DFT results

optB88-vdW gives MgInAlSe3S (P1) (remark: doubtful: it includes the strain energy of another functional's geometry) an E_form of -1.0 eV/atom.

r2SCAN+D3(BJ) gives Ba2Sb (Fm-3m) an E_form of -1.1 eV/atom.

LDA predicts that IrCd2 (Fm-3m) has an E_form of 0.4 eV/atom.

MACE-MPA-0 (machine-learned potential) gives CsScSeTe (R3m) an E_form of -1.4 eV/atom.

r2SCAN predicts that MgMo4AlC2 (P-6m2) has an E_form of -0.1 eV/atom.

LDA gives ordered In0.25Ga0.25Al0.5P (I-4) (remark: doubtful: it includes the strain energy of another functional's geometry) an E_form of -0.4 eV/atom.

PBEsol gives Na3H2F (Immm) an E_form of -1.0 eV/atom.

HSE06 predicts that Cs2CdCl2Br2 (I4/mmm) has an E_form of -1.7 eV/atom.

HSE06 predicts that HgP2 (I4_122) (remark: doubtful: it includes the strain energy of another functional's geometry) has an E_form of 0.0 eV/atom.

r2SCAN+SOC gives Li2La4Pd3Pt3 (I4/mmm) (remark: doubtful: it includes the strain energy of another functional's geometry) an E_form of -0.8 eV/atom.

HSE06 predicts that WAlO4 (Cmmm) has an E_form of -2.5 eV/atom.

r2SCAN+D4 predicts that CaAu2Te2 (P-3m1) (remark: doubtful: it includes the strain energy of another functional's geometry) has an E_form of -0.7 eV/atom.

r2SCAN+D3(BJ)-ATM predicts that Ga4GeO4 (I-4) (remark: doubtful: it includes the strain energy of another functional's geometry) has an E_form of -1.3 eV/atom.

PET-OMat-S (machine-learned potential) gives ordered K2Se0.5Te0.5 (R-3m) an E_form of -1.1 eV/atom.

SCAN predicts that Pb3CdSnS5 (R3m) (remark: doubtful: it includes the strain energy of another functional's geometry) has an E_form of -0.6 eV/atom.

vdW-DF3-opt1 predicts that YAg2Si2 (I4/mmm) has an E_form of -0.4 eV/atom.

vdW-DF2 predicts that ordered In0.5Ga0.5Ni (P4/mmm) has an E_form of 0.0 eV/atom.

PBEsol gives Ti4TaCu3 (P4/mmm) an E_form of 0.0 eV/atom.

HSE06 predicts that HfTa2W3 (Cmm2) has an E_form of 0.1 eV/atom.

RPA@r2SCAN predicts that YRhH6 (R-3m) (remark: doubtful: it includes the strain energy of another functional's geometry) has an E_form of -0.4 eV/atom.

r2SCAN+rVV10 predicts that Fe2NiGa inverse Heusler alloy has an E_form of -0.2 eV/atom.

PBEsol predicts that In2SbTe (P4/mmm) has an E_form of -0.2 eV/atom.

r2SCAN predicts that NiPdP (P-62m) has an E_form of -0.3 eV/atom.

HSE06 gives SrGaB2S5O (P1) an E_form of -1.0 eV/atom.

r2SCAN predicts that PtV2Si2 (P4/mbm) has an E_form of -0.6 eV/atom.

PET-OMat-S+D3(BJ) (machine-learned potential) predicts that ordered Cd0.6Hg0.4Te (Imm2) has an E_form of -0.2 eV/atom.

LDA predicts that As2Se3 (Pnma) (remark: doubtful: it includes the strain energy of another functional's geometry) has an E_form of -0.1 eV/atom. When As2Se3 (P21/c) is measured, the formation enthalpy is -85.9 kJ/mol, or -0.178 eV per atom (at 298 K, by fluorine combustion calorimetry).

PET-OMAD-S (machine-learned potential) predicts that ordered In0.5Ga1.5AsN (Pm) has an E_form of -0.1 eV/atom.

LDA gives TiPdCuIn (F-43m) an E_form of -0.4 eV/atom.

PBEsol predicts that In3P2As (C222) has an E_form of -0.2 eV/atom.

r2SCAN+rVV10 predicts that VWIrAu (Pmmm) has an E_form of 0.0 eV/atom.

PET-OMat-S (machine-learned potential) gives Nb3VNi4 (I4mm) an E_form of -0.1 eV/atom.